First-principles data

compound  symmetry  system  theory  remark  result  experiment
NiZnPb2  P-3m1  -  PET-OMat-S (machine-learned potential)  -  C44 24.31 GPa; Poisson's ratio νH in the Hill approximation 0.330; polycrystalline P-wave velocity 2.924 km s⁻¹; isotropic aggregate VS 1.473 km s⁻¹; ΘD (elastic) 175.4 K  -
Na2PtH4  I4/mmm  -  DFT-PBEsol  -  atomic volume 12.7 Å³ per atom  volume = 13.49 Å³/atom (diffraction)
CaGa2  P63/mmc  at 2 GPa  DFT-PBEsol  -  DOS near EF (about ±0.2 eV) 0.120 states/eV per atom  -
GeBiSbSe4  I-4m2  -  DFT-PBEsol  -  atomic volume 26.0 Å³ per atom  -
Al4AsSb3  R3m  -  PBE+SOC  -  computed band gap 0.26 eV  -
TiMoCN  R3m  -  PET-MAD-S 1.6 (machine-learned potential)  -  C44 165.3 GPa; Poisson's ratio νH in the Hill approximation 0.301; polycrystalline P-wave velocity 7.975 km s⁻¹; isotropic aggregate VS 4.258 km s⁻¹; ΘD (elastic) 656.9 K  -
Na8InHg3Pb4  P-6m2  -1.5% biaxial strain in the (0001) plane  DFT (r2SCAN)  doubtful: it includes the strain energy of another functional's geometry  ΔE vs. the undeformed cell -3.926 meV/atom  -
VW3CN3  P3m1  -  PET-MAD-S 1.6 (machine-learned potential)  -  atomic volume 9.9 Å³ per atom  -